Crystal, Space group, System, Method, Remark, Result, observed
Ga4AlBN6, "R3, rhombohedral", -2% [0001] uniaxial strain, HSE06+BSE, -, n(589 nm) with excitonic effects 2.297, -
LaAuSn, "P6_3mc, hexagonal", under biaxial strain of -2% in the (0001) plane, DFT (PBEsol), -, softest optical mode frequency at q = 0 (negative if unstable) 55.67 cm^-1, -
Hf2ZrS4Te2, "P3m1, trigonal", P = 1 GPa, r²SCAN+D3(BJ), -, ΔV/V_0 -3.055 %, -
Na2PbSnCl6, "R3, rhombohedral", -, hybrid DFT (HSE06), -, calculated smallest direct gap 4.338 eV, -
ordered Cs0.5Rb0.5KSe, "P4mm, tetragonal", -, DFT (PBEsol), -, CBM effective mass 0.27 m0, -
HfAgGa2, "P4/mmm, tetragonal", -, DFT (r2SCAN), -, E_form -0.31 eV/atom, -
Mo2CSi, Pmm2, -, hybrid DFT (HSE06), -, DOS within ~0.2 eV of E_F 0.354 states/eV per atom; mean Fermi speed 4.862 10⁵ m/s; G_H 107.5 GPa; Hill-averaged Young's modulus 283.5 GPa; Poisson's ratio (Hill) 0.318; polycrystalline longitudinal sound velocity 7.261 km/s, -
TaAu, "Cmme, orthorhombic", -, DFT (r2SCAN), -, DOS within ~0.2 eV of E_F 0.684 states/eV per atom; mean Fermi speed 5.111 10⁵ m/s; direction-averaged Drude plasma frequency 6.516 eV; directionally averaged resistivity–mean free path product 8.261 10⁻¹⁶ Ω m², -
ordered Ga0.75Al0.25As0.5Sb0.5, "R3m, rhombohedral", -, SevenNet-0 (machine-learned potential), without LO-TO splitting, highest Γ-point phonon frequency 323 cm^-1, -
Sr4SnTe5, "I4/mmm, tetragonal", +1.5% [001] uniaxial strain, BLYP, -, calculated smallest direct gap 0.956 eV, -
Ba2GaTaO6, "Fm-3m, cubic", -, DFT (PBEsol), -, low-frequency dielectric constant 28.3, -
CdSnBr6, "R-3, rhombohedral", -, SevenNet-l3i5 (machine-learned potential), without LO-TO splitting, highest Γ-point phonon frequency 176 cm^-1, -
BeHg4Se5, "I-4, tetragonal", "+2% equibiaxial strain in (001), other strain components zero", PET-OMAD-S (machine-learned potential), -, softest optical mode frequency at q = 0 (negative if unstable) 25.10 cm^-1, -
CaGa3Al4, "P4/mmm, tetragonal", -, DFT-LDA, -, DOS within ~0.2 eV of E_F 0.298 states/eV per atom, -
1T-MnSe2, P-3m1, -, r²SCAN+rVV10, -, volume per atom 20.9 A^3/atom, MnSe2 (Pa-3): volume 22.02 Å³/atom (diffraction)
ordered EuS0.25Se0.5Te0.25, "Cmmm, orthorhombic", -, HISS, -, volume per atom 30.6 A^3/atom, -